Simulation summary

When a freestanding sheet of VTe2 is calculated with r2SCAN, the work function is 5.00 eV. When hexagonal Pd2Ge (P-62m) (-1.5% biaxial strain in the (0001) plane) is calculated with PET-OMAD-S (machine-learned potential), the strain energy per atom is 1.119 meV atom⁻¹ and the avg. in-plane stress (+ = tension) is -0.897 GPa. We ran TPSS on NaAs (P212121) (pressure: 1 GPa) and found that its CBM effective mass is 0.31 m0. We ran r2SCAN on CoRu5 (P-3m1) (+3% (0001) biaxial strain) and found that its net spin moment is 0.27 μB/atom. We ran PBEsol on Ge2ZrSiO6 (Pmm2) and found that its ρ is 4.932 g/cm3, its average nearest-neighbour interatomic distance is 1.858 Å, its a-axis length is 3.808 Å, its b-axis length is 7.161 Å, its lattice constant c is 4.453 Å and its Si-site bond distance averaged over the first neighbor shell is 1.603 Å. When CdVO3 (Cmcm) (started as Cmc21) is calculated with LDA, the maximum local spin moment is 0.978 μ_B and the total energy with respect to the Cmcm structure is 0.00 meV atom⁻¹. When HfZr2Nb2N5 (Cm) (+1.5% uniaxial strain along [010]) is calculated with PBEsol, the density of states within about 0.2 eV of the Fermi energy is 0.318 states/eV per atom and the uniaxial stress σ (positive in tension) is 5.823 GPa. When Ru is calculated with r2SCAN, the lowest Γ-point phonon frequency excluding acoustic modes (imaginary reported as negative) is 192.1 1/cm. We ran PBE on Sc2CaSi2O8 (P-3c1) and found that its volume is 14.9 Å3/atom. When Cu2V6CO (P4/mmm) (+1.5% (001) biaxial strain) is calculated with PET-OMAD-S (machine-learned potential), the volume is 11.8 Å3/atom. We ran r2SCAN on Ge2In2O5 (P-3m1) and found that its calculated smallest direct gap is 0.663 eV. When Zr5HfN6 (P-6m2) (-1% (10-10) biaxial strain) is calculated with PBEsol, the volume is 11.6 Å3/atom. When Ge5Si11 (Pm) (+2% biaxial strain in the (010) plane) is calculated with r2SCAN, the maximum distance from Ge to its first-shell neighbors is 2.493 Å and the (010) out-of-plane strain is -0.746 %. We ran LDA on AlBNAs (P-6m2) (remark: without LO-TO splitting) and found that its highest-frequency Γ mode without LO–TO splitting is 970 1/cm. We ran LDA on ordered Sn0.2Ge0.6Si0.2 (R3m) and found that its density of states within about 0.2 eV of the Fermi energy is 0.059 states/eV per atom. We ran CHGNet 0.3.0 (machine-learned potential) on NbKO3 (Pm-3m) (-2% (001) biaxial strain) and found that its volume is 13.0 Å3/atom. Experimentally, unstrained NbKO3 (P4mm) has a volume of 12.98 Å³/atom (diffraction). When ordered PbS0.25Se0.25Te0.5 (R3m) (+2% (0001) biaxial strain) is calculated with mBJ, the harmonic mean of the directional hole effective masses is 0.135 m0. We ran r2SCAN on Hf5ZrN6 (P2/m) (+1% biaxial strain in the (001) plane) and found that its volume is 11.7 Å3/atom. We ran WC on ZnFe5O8 (F-43m) and found that its density of states within about 0.4 eV of the Fermi energy is 0.444 states/eV per atom, its near-E_F spin polarization is -47.87 % and its maximum local spin moment is 3.631 μ_B. When ordered In0.5Ga0.25Al0.25As (Fmm2) is calculated with PET-OMat-S+D3(BJ) (machine-learned potential), the volume is 25.5 Å3/atom. When CoFe6 (C2/m) is calculated with PBE, the volume is 11.5 Å3/atom. We ran PBEsol on Hf2CN (P4/mmm) (at 8 GPa) and found that its a-axis length is 3.187 Å, its lattice constant c is 4.505 Å, its ρ is 13.90 g/cm3, its average nearest-neighbour interatomic distance is 2.252 Å and its avg. NN distance at the Hf site (6 neighbors) is 2.253 Å. We ran WC on beta-Si3N4 (P63/m) (pressure: 5 GPa) and found that its harmonic mean of the directional hole effective masses is 0.991 m0. When ordered InGa0.5Al0.5O3 (R3) (+1.5% shear deformation between [11-20] and [1-100]) is calculated with PBE0@PBE, the calculated E_g is 4.47 eV. When WNbSe2Te2 (P3m1) (-1.5% (0001) biaxial strain) is calculated with rev-vdW-DF2, the volume is 23.1 Å3/atom. We ran PBEsol on Ni and found that its density of states within about 0.2 eV of the Fermi energy is 1.721 states/eV per atom, its average electron speed at the Fermi level is 2.779 10⁵ m/s, its near-E_F spin polarization is -79.21 % and its maximum local spin moment is 0.658 μ_B. Experimentally, it has an ordered moment of 0.6 μB (fcc, for Ni, 0 K, neutron diffraction). When ordered AlP0.75As0.25 (Pm) is calculated with MS2 (remark: doubtful), the CBM effective mass is 0.33 m0. We ran MACE-MPA-0 (machine-learned potential) on ordered Sn0.25Ge0.375Si0.375 (Cm) (uniaxial strain ∥ [001]: +1.6%) and found that its strain energy per atom is 1.331 meV atom⁻¹ and its uniaxial stress σ (positive in tension) is 1.071 GPa. We ran MACE-MPA-0 (machine-learned potential) on CrZrHfN3 (I4mm) and found that its lowest Γ-point phonon frequency excluding acoustic modes (imaginary reported as negative) is 113.0 1/cm. We ran PBE+D3(BJ) on ordered GaSe0.5S0.5 (P3m1) and found that its a-axis length is 3.694 Å, its lattice constant c is 15.62 Å, its ρ is 4.505 g/cm3, its average nearest-neighbour interatomic distance is 2.418 Å, its distance from sulfur to the closest atom in its first coordination shell is 2.382 Å and its maximum distance from S to its first-shell neighbors is 2.382 Å. When MoTiN2 (P-3m1) (pressure: 15 GPa) is calculated with PBE (remark: doubtful), the average electron speed at the Fermi level is 3.653 10⁵ m/s. We ran PBEsol on cubic SnCsBr3 and found that its calculated smallest direct gap is 0.214 eV.